According to r²SCAN, Ca2SnO4 (Pbam) has a highest phonon frequency ω_max of 654 cm-1, an ωLO,max at Γ of 654 cm-1, a DOS-weighted average phonon frequency ωav of 333 cm-1, a Debye temperature from the first moment of the phonon density of states of 640 K, a largest gap in the phonon spectrum of 0 cm-1 and a zero-point energy of 62.0 meV/atom.

At the r²SCAN level, tetragonal Cu2MgMnS4 (copper magnesium manganese sulfide) (I-42m) shows a highest phonon frequency ω_max of 359 cm-1, a DOS-weighted average phonon frequency ωav of 210 cm-1, a Debye temperature from the first moment of the phonon density of states of 402 K, a largest gap in the phonon spectrum of 31 cm-1, a zero-point energy of 39.0 meV/atom and a constant-volume specific heat capacity at 298 K of 0.539 J g⁻¹ K⁻¹.

At the r2SCAN+rVV10 level, defect chalcopyrite Ga2ZnTe4 (I-4) shows a highest phonon frequency ω_max of 226 cm-1, an ωLO,max at Γ of 226 cm-1, a DOS-weighted average phonon frequency ωav of 129 cm-1, a Debye temperature from the first moment of the phonon density of states of 247 K, a largest gap in the phonon spectrum of 19 cm-1 and a zero-point energy of 23.9 meV/atom.

According to r2SCAN+rVV10, GeSb2Te4 (R3m) has a highest phonon frequency ω_max of 186 cm-1, a DOS-weighted average phonon frequency ωav of 94 cm-1, a Debye temperature from the first moment of the phonon density of states of 180 K, a largest gap in the phonon spectrum of 0 cm-1, a zero-point energy of 17.4 meV/atom and a constant-volume specific heat capacity at 298 K of 0.207 J g⁻¹ K⁻¹. As measured, GeSb2Te4 (trigonal layered septuple-layer structure with Ge/Sb site disorder, R-3m) has a Debye temperature of 164 K (single crystal, calorimetric, low-temperature heat capacity fit).

According to r²SCAN, tetragonal YNbO4 (yttrium niobium oxide) (I41/amd) has a highest phonon frequency ω_max of 911 cm-1, a DOS-weighted average phonon frequency ωav of 351 cm-1, a Debye temperature from the first moment of the phonon density of states of 673 K, a largest gap in the phonon spectrum of 264 cm-1, a zero-point energy of 65.2 meV/atom and a constant-volume specific heat capacity at 298 K of 0.470 J g⁻¹ K⁻¹.

According to r²SCAN, scheelite-type ZrGeO4 has a highest phonon frequency ω_max of 833 cm-1, an ωLO,max at Γ of 833 cm-1, a DOS-weighted average phonon frequency ωav of 415 cm-1, a Debye temperature from the first moment of the phonon density of states of 796 K, a largest gap in the phonon spectrum of 11 cm-1 and a zero-point energy of 77.2 meV/atom.

At the r2SCAN+rVV10 level, CaSn4Te5 (Immm) shows a highest phonon frequency ω_max of 184 cm-1, an ωLO,max at Γ of 184 cm-1, a DOS-weighted average phonon frequency ωav of 86 cm-1, a Debye temperature from the first moment of the phonon density of states of 166 K, a largest gap in the phonon spectrum of 19 cm-1 and a zero-point energy of 16.1 meV/atom.

According to r2SCAN+rVV10, tetragonal RbI2 (rubidium iodide) (I4/mmm) has a highest phonon frequency ω_max of 160 cm-1, a DOS-weighted average phonon frequency ωav of 62 cm-1, a Debye temperature from the first moment of the phonon density of states of 119 K, a largest gap in the phonon spectrum of 43 cm-1, a zero-point energy of 11.6 meV/atom and a constant-volume specific heat capacity at 298 K of 0.218 J g⁻¹ K⁻¹.

At the r²SCAN level, rhombohedral MoAg3O3F3 (R3) shows a highest phonon frequency ω_max of 863 cm-1 and an ωLO,max at Γ of 862 cm-1.

According to r2SCAN+rVV10, monoclinic SrCl2·2H2O (C2/c) has a highest phonon frequency ω_max of 3602 cm-1, an ωLO,max at Γ of 3602 cm-1, a DOS-weighted average phonon frequency ωav of 864 cm-1, a Debye temperature from the first moment of the phonon density of states of 1657 K, a largest gap in the phonon spectrum of 1670 cm-1 and a zero-point energy of 160.7 meV/atom.

According to r²SCAN, Ca2AlF7 (Pnma) has a highest phonon frequency ω_max of 705 cm-1 and an ωLO,max at Γ of 705 cm-1.

At the r²SCAN level, Hg2SnSiP4 (I-4) shows a highest phonon frequency ω_max of 466 cm-1, an ωLO,max at Γ of 463 cm-1, a DOS-weighted average phonon frequency ωav of 220 cm-1, a Debye temperature from the first moment of the phonon density of states of 422 K, a largest gap in the phonon spectrum of 69 cm-1 and a zero-point energy of 40.9 meV/atom.

At the r²SCAN level, trigonal WAgSbO6 (P-31c) shows a highest phonon frequency ω_max of 769 cm-1, a DOS-weighted average phonon frequency ωav of 357 cm-1, a Debye temperature from the first moment of the phonon density of states of 685 K, a largest gap in the phonon spectrum of 98 cm-1, a zero-point energy of 66.4 meV/atom and a constant-volume specific heat capacity at 298 K of 0.332 J g⁻¹ K⁻¹.

At the r2SCAN+rVV10 level, rhombohedral BiSbTe2S (R3m) shows a highest phonon frequency ω_max of 233 cm-1, an ωLO,max at Γ of 229 cm-1, a DOS-weighted average phonon frequency ωav of 104 cm-1, a Debye temperature from the first moment of the phonon density of states of 199 K, a largest gap in the phonon spectrum of 0 cm-1 and a zero-point energy of 19.3 meV/atom.

According to r²SCAN, monoclinic K4Mo2O6S2·3H2O (C2/c) has a highest phonon frequency ω_max of 3564 cm-1, an ωLO,max at Γ of 3564 cm-1, a DOS-weighted average phonon frequency ωav of 648 cm-1, a Debye temperature from the first moment of the phonon density of states of 1243 K, a largest gap in the phonon spectrum of 1733 cm-1 and a zero-point energy of 120.5 meV/atom.

According to r2SCAN+rVV10, MgZnTe2 (I-42d) has a highest phonon frequency ω_max of 282 cm-1, an ωLO,max at Γ of 282 cm-1, a DOS-weighted average phonon frequency ωav of 144 cm-1, a Debye temperature from the first moment of the phonon density of states of 276 K, a largest gap in the phonon spectrum of 53 cm-1 and a zero-point energy of 26.8 meV/atom.

According to r2SCAN+rVV10, monoclinic GaCuTeSe (Cc) has a highest phonon frequency ω_max of 251 cm-1, an ωLO,max at Γ of 251 cm-1, a DOS-weighted average phonon frequency ωav of 145 cm-1, a Debye temperature from the first moment of the phonon density of states of 278 K, a largest gap in the phonon spectrum of 9 cm-1 and a zero-point energy of 27.0 meV/atom.

At the r²SCAN level, BaCuRuO5 (P-1) (remark: has imaginary modes; may be too low, without LO-TO splitting) shows a highest phonon frequency ω_max of 700 cm-1.

According to r²SCAN, orthorhombic SrScO4B (Pnma) has a highest phonon frequency ω_max of 1376 cm-1, a DOS-weighted average phonon frequency ωav of 450 cm-1, a Debye temperature from the first moment of the phonon density of states of 863 K, a largest gap in the phonon spectrum of 239 cm-1, a zero-point energy of 83.7 meV/atom and a constant-volume specific heat capacity at 298 K of 0.587 J g⁻¹ K⁻¹.

According to r²SCAN, tetragonal NiLaBN (P4/nmm) has a highest phonon frequency ω_max of 994 cm-1, a DOS-weighted average phonon frequency ωav of 317 cm-1, a Debye temperature from the first moment of the phonon density of states of 609 K, a largest gap in the phonon spectrum of 484 cm-1, a zero-point energy of 59.0 meV/atom and a constant-volume specific heat capacity at 298 K of 0.362 J g⁻¹ K⁻¹. In experiments on it, the Debye temperature is 412 K (polycrystal, calorimetric, heat capacity).

According to r²SCAN, tetragonal SrTaO3 (strontium tantalum oxide) (P4/mbm) (remark: has imaginary modes; may be too low, without LO-TO splitting) has a highest phonon frequency ω_max of 767 cm-1.

At the r2SCAN+rVV10 level, orthorhombic VO2F (Pnma) shows a highest phonon frequency ω_max of 1116 cm-1, an ωLO,max at Γ of 1115 cm-1, a DOS-weighted average phonon frequency ωav of 405 cm-1, a Debye temperature from the first moment of the phonon density of states of 777 K, a largest gap in the phonon spectrum of 184 cm-1 and a zero-point energy of 75.4 meV/atom.

According to r2SCAN+rVV10, rhombohedral TiS2 (titanium sulfide) (R-3m) (remark: has imaginary modes; may be too low, without LO-TO splitting) has a highest phonon frequency ω_max of 401 cm-1.

According to r²SCAN, monoclinic BaRhP2O8 (C2/m) (remark: may be too low, without LO-TO splitting) has a highest phonon frequency ω_max of 1151 cm-1.